{"formula": "MgVO₃", "sg": "Cmcm", "xc": "DFT-HSE06", "lowest zone-center optical phonon frequency (negative if imaginary) [cm⁻¹]": 100.7}
{"formula": "Ti6InSn", "sg": "P-6m2", "xc": "MACE-MPA-0 (machine-learned potential)", "remark": "without LO-TO splitting", "highest phonon wavenumber at q = 0 (without LO–TO splitting) [cm⁻¹]": 198}
{"formula": "2H-GaAs", "case": "+6.75% shear strain between [0001] and [11-20]", "xc": "GFN1-xTB (tight binding)", "lowest zone-center optical phonon frequency (negative if imaginary) [cm⁻¹]": 47.10}
{"formula": "AgZnPO4", "sg": "I-4", "case": "+0.8% biaxial strain in the (001) plane", "xc": "r2SCAN+D3(BJ)", "low-frequency dielectric constant": 6.7}
{"formula": "Zr₂Pt₂GaSb", "sg": "I-42d", "xc": "DFT-PBEsol", "remark": "doubtful", "CBM effective mass [mₑ]": 0.95}
{"formula": "SrHSBr", "sg": "P63mc", "xc": "DFT-r2SCAN", "remark": "without LO-TO splitting", "highest phonon wavenumber at q = 0 (without LO–TO splitting) [cm⁻¹]": 2712}
{"formula": "HgZn₅Se₂Te₄", "sg": "P3m1", "xc": "PET-OMAD-S (machine-learned potential)", "Hill-averaged shear modulus GH [GPa]": 21.19, "Young's modulus E in the Hill approximation [GPa]": 55.76, "elastic tensor component C11 [GPa]": 79.03, "elastic tensor component C12 [GPa]": 38.54, "elastic tensor component C13 [GPa]": 30.48, "elastic tensor component C33 [GPa]": 96.59}
{"formula": "Ti₃Si₄C₇", "sg": "R3m", "xc": "SevenNet-0 (machine-learned potential)", "cell volume per atom [Å3/atom]": 11.5}
{"formula": "Ba₂RuTlO₆", "sg": "Fm-3m", "xc": "DFT-PBEsol", "remark": "not the ground state; without LO-TO splitting", "highest phonon wavenumber at q = 0 (without LO–TO splitting) [cm⁻¹]": 719}
{"formula": "MnInGaTe4", "sg": "I-4", "case": "on the lattice of MgInGaTe4", "xc": "DFT-r2SCAN", "net magnetic moment μ [μ_B/atom]": 0.71}
{"formula": "Zr₂ZnAl₃", "sg": "R-3m", "xc": "DFT-HSE06", "lowest zone-center optical phonon frequency (negative if imaginary) [cm⁻¹]": 127.1}
{"formula": "Mg2CdZnSe2S2", "sg": "C2", "xc": "DFT-PBEsol", "formation enthalpy [eV/atom]": -0.99}
{"formula": "In₄Al₂P₃Sb₃", "sg": "P3m1", "case": "-1.6% uniaxial strain along [11-20]", "xc": "MACE-MPA-0 (machine-learned potential)", "remark": "without LO-TO splitting", "highest phonon wavenumber at q = 0 (without LO–TO splitting) [cm⁻¹]": 400}
{"formula": "TaNb2Ge6", "sg": "C222", "xc": "DFT-PBEsol", "lowest zone-center optical phonon frequency (negative if imaginary) [cm⁻¹]": 90.04, "total EPC strength λ": 0.579, "300 K electron mean free path [nm]": 4.453}
{"formula": "BaAg₂GeSSe₃", "sg": "P1", "case": "+1% uniaxial strain along [100]", "xc": "DFT-HSE06", "calculated minimum vertical band gap [eV]": 1.423, "total energy per atom referenced to zero strain [meV per atom]": 0.338, "uniaxial stress σ (positive in tension) [GPa]": 0.412}
{"formula": "Ba₂GaO₄", "sg": "I4/mmm", "xc": "vdW-DF2", "cell volume per atom [Å3/atom]": 16.7}
{"formula": "Cs2TiBr6", "sg": "Fm-3m", "xc": "DFT-HSE06", "calculated minimum vertical band gap [eV]": 2.875}
{"formula": "MgAl₂O₄ spinel", "case": "+1.2% uniaxial strain along [111]", "xc": "RS-DDH", "calculated minimum vertical band gap [eV]": 8.668}
{"formula": "La₃AlS", "sg": "Pm-3m", "xc": "PET-OMat-S (machine-learned potential)", "remark": "without LO-TO splitting", "highest phonon wavenumber at q = 0 (without LO–TO splitting) [cm⁻¹]": 356}
{"formula": "CsLiS2", "sg": "Imm2", "xc": "SevenNet-0 (machine-learned potential)", "cell volume per atom [Å3/atom]": 38.3}
{"formula": "V4AlMo3", "sg": "Fmmm", "xc": "HISS", "calculated electronic band gap [eV]": 0.00}
{"formula": "RbLi₂Sb", "sg": "Fm-3m", "xc": "DFT-HSE06", "calculated minimum vertical band gap [eV]": 2.125, "hole effective mass mh* harmonically averaged over directions [mₑ]": 0.241, "elastic tensor component C11 [GPa]": 60.09, "elastic tensor component C12 [GPa]": 7.21, "elastic tensor component C44 [GPa]": -1.95}
{"formula": "Li2PbGeS4", "sg": "I-42m", "observed": "density = 4.244 g/cm³ (tetragonal, 173 K, calculated from X-ray cell), a = 6.522, c = 7.76 Å", "xc": "DFT-r2SCAN", "ρ [g/cm³]": 4.184, "mean nearest-neighbour distance [Å]": 2.384, "unit-cell edge length a [Å]": 6.524, "c-axis lattice parameter [Å]": 7.870, "avg. NN distance at the S site (3 neighbors) [Å]": 2.378}
{"formula": "Li₄RaSb₂", "sg": "R-3m", "xc": "DFT-r2SCAN", "cell volume per atom [Å3/atom]": 25.8}